Simulation summary

Calculations on zinc on the platinum site in NiPtCo2 (space group Pmmm, no. 47) (x_Zn = 12.5%) with PBEsol yield a density of states within about 0.4 eV of the Fermi level of 1.161 states/eV per atom, a spin polarisation near the Fermi level of -65.50 %, a net spin moment of the cell of 35.79 μB and a largest spin moment on one atom of 1.761 μB.
With HSE06@PBE, we obtain for the (010) facet of α-stannous sulfide (8.1 Å thick layer) a calculated band gap of 1.63 eV. In the lab, bulk SnS (orthorhombic layered, Pnma) shows a band gap of 1.15 eV (80 K, optical absorption).
Calculations on Zr2CO (space group R-3m, no. 166) with PBEsol yield a density of states within about 0.4 eV of the Fermi level of 0.302 states/eV per atom.
With PBE, we obtain for a neutral Si-on-Ge antisite (next to 2 Ge and 2 Si) in Ge3Si (space group Imm2) (32-atom cell, Ge-rich) (remark: doubtful: it includes the strain energy of another functional's geometry) a formation energy of -0.24 eV.
Calculations on the (100) facet of lithium orthoantimonate (space group I4/mmm, no. 139) (8.3 Å thick layer) with LDA yield an ionization potential of 6.28 eV.
Calculations on the (110) facet of rutile (titanium(IV) oxide) (6.5 Å thick layer) with PBEsol yield an ionization potential of 7.53 eV. In experiments on the (110) surface of TiO2 (P42/mnm), the ionisation energy is 8.2 eV ((110) face).
With HSE06, we obtain for the (11-20) surface of w-BN (space group P63mc) (7.6 Å film) an electron affinity of 2.10 eV. Experiment gives BN (cubic, F-43m) an electron affinity of -0.3 eV.
With r2SCAN, we obtain for a neutral Se vacancy (next to 2 Mo and 1 Ta) in a sheet of TaMoSe4 (36-atom cell) a work function of 5.36 eV.
Calculations on a neutral oxygen vacancy (site 2 of 2) in Ca6O4SeS (space group P-3m1, no. 164) (36-atom simulation cell) with PBEsol yield a mean outward shift of the defect site's first shell of neighbours of 0.103 Å and a largest shift of a host atom of 0.104 Å.
Calculations on Ta2AsP (space group Imm2, no. 44) with r2SCAN yield a density of states within about 0.4 eV of the Fermi level of 0.173 states/eV per atom.
With LDA, we obtain for a sheet of rhombohedral Bi2Se3 (space group R-3m) (3 layers) an electron affinity of 5.48 eV.
Calculations on GaInSeTe (space group Cm, no. 8) with PET-OMAD-S+D3(BJ) (machine-learned potential) (remark: doubtful: it relaxed to a cell whose proportions differ from the given one's by over 8%) yield a shear modulus (Hill average) of 20.59 GPa, a Young's modulus (Hill average) of 53.28 GPa and a Poisson's ratio (Hill average) of 0.294.
Calculations on strontium magnesium molybdenum oxide (space group I4/m, no. 87) with PBE yield a calculated widest gap near the Fermi level of 2.196 eV and a calculated gap between filled and empty levels of 2.196 eV. When Sr2MgMoO6 (I4/m) is measured, the band gap is 2.7 eV (powder, diffuse reflectance).
Calculations on the (311) facet of cubic strontium difluoride (5.3 Å thick layer) with PET-MAD-S 1.6 (machine-learned potential) yield a surface energy of 1.08 J/m2. In experiments on SrF2 (fluorite, Fm-3m), the surface energy is 0.356 J/m² (controlled cleavage).
Calculations on Cd4SSeTe2 (space group Pm) with HSE06@PBE yield a calculated widest gap near the Fermi level of 0.838 eV and a calculated gap between filled and empty levels of 0.838 eV.
With PBEsol, we obtain for the (10-10) facet of δ′-niobium(III) nitride (5.1 Å thick layer) a surface energy of 2.48 J/m2.